DFT results

- MgWSe₄ (P2/c, monoclinic): HSE06 hybrid DFT calculated energy gap 0.00 eV
- Mg₃MnO₄ (Pmmm, orthorhombic), (010) in-plane biaxial strain of -0.8%: HSE06 hybrid DFT calculated energy gap 3.90 eV
- TiNb2Mo3 (Cmmm), +1.5% biaxial strain in the (010) plane: r2SCAN meta-GGA calculated energy gap 0.00 eV
- C₂H₄O₂SSe (Pc, monoclinic), -3% axial strain along [010] at fixed cross-section: DFT-LDA calculated energy gap 3.02 eV
- Rb₃ErV₂O₈ (P-3m1, trigonal), +2.4% biaxial (11-20) strain at constant perpendicular cell length: r2SCAN meta-GGA (remark: not the ground state) calculated energy gap 3.15 eV
- La₂AsN (Fd-3m, cubic): HSEsol calculated energy gap 0.00 eV
- Rh₆Pt (C2/m, monoclinic): DFT (PBEsol) calculated energy gap 0.00 eV
- LaNiSb (P6₃/mmc, hexagonal), (10-10) in-plane biaxial strain of +3.6%: DFT (PBEsol) calculated energy gap 0.00 eV
- CoCu4Al7 (Cmm2), at 8 GPa: DFT (PBEsol) calculated energy gap 0.00 eV
- SbBS (R-3m, rhombohedral), constrained to the SbBSe lattice: mBEEF calculated energy gap 0.00 eV
- YScAu₂Cd₂ (P4/mmm, tetragonal), (110) in-plane biaxial strain of -1.5%: DFT-LDA calculated energy gap 0.00 eV
- AuVF6 (R-3): WC calculated energy gap 0.65 eV
- Pt₆CuSb (P4/mmm, tetragonal), P4/mmm-type order, 33% pairs of dissimilar atoms: HSE06 hybrid DFT calculated energy gap 0.00 eV
- Mg₂GeO₄ (magnesium orthogermanate) (C2/m, monoclinic): HSE06 hybrid DFT calculated energy gap 4.87 eV [expt.: Mg2GeO4 (spinel, Fd-3m): optical gap = 5.1 eV (film, spectroscopic ellipsometry)]
- FeCo₃Ni₃ (P6₃/m, hexagonal), (0001) in-plane biaxial strain of -3.6%: HSE06 hybrid DFT calculated energy gap 0.00 eV
- Al₄CO₄ (aluminum tetraoxycarbide) (Cmc2₁, orthorhombic), uniaxial strain ε = +1% along [001]: HSE06@PBE calculated energy gap 5.09 eV
- ScPb2TaO6 (P4/mbm), -2% uniaxial strain along [100]: sX-LDA calculated energy gap 2.37 eV
- La2Ag2Cu (C2/m): TASK calculated energy gap 0.00 eV
- In₂O₃ (indium(III) oxide) (Pnma, orthorhombic): DFT (PBEsol) calculated energy gap 0.31 eV [expt.: In2O3 (cubic, Ia-3): band gap = 2.8 eV (direct)]
- PdPt₆Au₂In₃ (P3m1, trigonal): DFT (PBEsol) calculated energy gap 0.00 eV
- CoNiAgAl₃ (I4/mmm, tetragonal), I4/mmm-type order, 80% pairs of dissimilar atoms: r2SCAN meta-GGA calculated energy gap 0.00 eV
- InAlO₃ (R3c, rhombohedral): HSEsol calculated energy gap 4.03 eV
- KGdTe₂ (R-3m, rhombohedral), uniaxial strain ε = +1% along [1-100]: r2SCAN meta-GGA calculated energy gap 1.30 eV
- Li₂HAsS₄ (P1, triclinic), constrained to the Li₂HPS₄ lattice: B3LYP calculated energy gap 3.48 eV
- 2H-niobium diselenide: r²SCAN+D3(BJ) calculated energy gap 0.00 eV [expt.: band gap = 0 eV (a metal, no gap)]
- WCo₃Si₅ (I-4m2, tetragonal): SCAN+rVV10 calculated energy gap 0.00 eV
- MnFeSn (Pnma), -3.6% biaxial strain in the (001) plane: HSE06 hybrid DFT calculated energy gap 0.00 eV
- Ca₃YPt₄ (I4/mmm, tetragonal), +1.5% axial strain along [001] at fixed cross-section: r²SCAN+D3(BJ) calculated energy gap 0.00 eV
- MnO₄ (P2/m, monoclinic), NM calculation: rev-vdW-DF2 calculated energy gap 0.00 eV
- Ba₂LaBiO₆ (C2/m, monoclinic): evGW0@r²SCAN calculated energy gap 3.91 eV [expt.: band gap = 1.6 eV (optical absorption)]
- ZnHg₂S₂Se (C2, monoclinic): HSE06 hybrid DFT calculated energy gap 1.80 eV
- AlSBr (P21/m): evGW0@PBEsol calculated energy gap 5.63 eV